## ordered Cd0.5Mg0.5S0.5Te0.5 (R3m, rhombohedral)
LDA results
computed Eg^dir: 0.504 eV

## Cs2LiInCl6 (P4/mmm)
HSE06@PBE results
computed Eg^dir: 2.545 eV

## Al3NO3 (R-3m, rhombohedral), -1% uniaxial strain along [0001]
PBEsol results
static εr: 10.2

## ordered InTe0.25Se0.625S0.125, ultrathin sheet, +3% uniaxial strain in its plane, at right angles to a shortest lattice vector, other dimensions held
HSE06@PBE results
ionization potential: 6.21 eV

## SrMg2F6 (P-3m1)
HSE06@PBE results
computed electronic band gap: 8.21 eV

## ordered GeS0.25Se0.5Te0.25 (Cm, monoclinic)
rev-vdW-DF2 results
crystal density: 5.233 g/cm^3
mean nearest-neighbour (NN) spacing: 2.541 Å
unit-cell parameter a: 8.948 Å
cell parameter along the b axis: 7.826 Å
c-axis length: 11.89 Å
lattice parameter β (conventional cell): 112.1 degrees

## Mn2FeCo (Immm, orthorhombic)
PBEsol results
unit-cell parameter a: 2.725 Å
cell parameter along the b axis: 3.948 Å
c-axis length: 7.976 Å
crystal density: 8.696 g/cm^3
mean nearest-neighbour (NN) spacing: 2.399 Å
shortest Fe–X distance (X in the first shell): 2.399 Å

## MoAsF (P-6m2, hexagonal)
MS2 results
total magnetic moment per atom: 0.00 μB per atom

## θ-TaN (P-6m2)
PBEsol results
second-order elastic constant C33: 858.0 GPa
second-order elastic constant C44: 255.3 GPa

## MgSiN2 (R-3m, rhombohedral)
PBEsol results
lowest ω_opt(Γ) (< 0 if imaginary): 281.1 1/cm
mean electronic dielectric constant ε∞: 5.201
direction-averaged n(0): 2.280

## Ba2SrTi3O9 (Pm, monoclinic), +2.4% biaxial strain in the (001) plane
PBEsol results
computed electronic band gap: 1.82 eV

## BiCuSeO (P4/nmm, tetragonal)
PBE results
unit-cell parameter a: 3.955 Å
c-axis length: 9.098 Å
crystal density: 8.576 g/cm^3
mean nearest-neighbour (NN) spacing: 2.440 Å
shortest Cu–X distance (X in the first shell): 2.528 Å
distance from copper to the furthest atom in its first coordination sphere: 2.797 Å
expt.: a = 3.919, c = 8.907 Å (tetragonal ZrCuSiAs type, 300 K, powder XRD), density = 8.9 g/cm³ (298 K, theoretical density from unit cell)

## LiAuI4 (P21/c, monoclinic), +1.5% biaxial strain in the (001) plane
PET-OMAD-S+D3(BJ) (machine-learned potential) results
strain energy per atom: 1.469 meV/atom
⟨σ∥⟩ (tension positive): 0.522 GPa

## W3S4Se2, ultrathin sheet
PBE results
remark: doubtful
ionization potential: 5.16 eV

## cotunnite (PbCl2) (Pnma, orthorhombic), +3% biaxial strain in the (001) plane
PBEsol results
remark: doubtful
mh* (harmonic average over directions): 4.025 mₑ

## BiSbTe3, ultrathin sheet
LDA results
ionization potential: 5.27 eV

## ordered Ga0.5In0.5As0.5Sb0.5 (P3m1, trigonal)
LDA results
heat of formation: -0.16 eV/atom

## Ni (Fm-3m)
RPBE results
volume per atom: 11.3 Å^3/atom
expt.: volume = 10.94 Å³/atom (diffraction)

## MgSnO2 (P4/nmm, tetragonal)
HSE06@PBE results
computed electronic band gap: 2.77 eV

## Cs2PtC2 (P-3m1, trigonal), +4.5% uniaxial strain along [0001]
PBE results
remark: doubtful
mh* (harmonic average over directions): 0.567 mₑ

## ordered ZnS0.5Te0.5 (P-4m2, tetragonal), -1% biaxial strain in the (001) plane
PBE results
remark: without LO-TO splitting
highest Γ-point phonon frequency: 253 1/cm

## Ba2ZrTiO6 (P4/mmm), -4.5% biaxial strain in the (001) plane, other dimensions held
PBE results
mean nearest-neighbour (NN) spacing: 2.142 Å
shortest O–X distance (X in the first shell): 1.967 Å
distance from oxygen to the furthest atom in its first coordination sphere: 2.150 Å

## cubic BaSnO3 (Pm-3m, cubic), +2% biaxial strain in the (111) plane
PBEsol results
unit-cell parameter a: 4.163 Å
crystal density: 7.004 g/cm^3
mean nearest-neighbour (NN) spacing: 2.248 Å
shortest Sn–X distance (X in the first shell): 2.081 Å
distance from tin to the furthest atom in its first coordination sphere: 2.081 Å
ε⊥ (normal to the (111) plane): -1.162 %
expt.: unstrained BaSnO3 (Pm-3m): a = 4.117 Å (powder, X-ray diffraction); unstrained BaSnO3 (cubic, Pm-3m): density = 7.24 g/cm³ (298 K)

## ReRh (P4/mmm)
PBE results
volume per atom: 14.4 Å^3/atom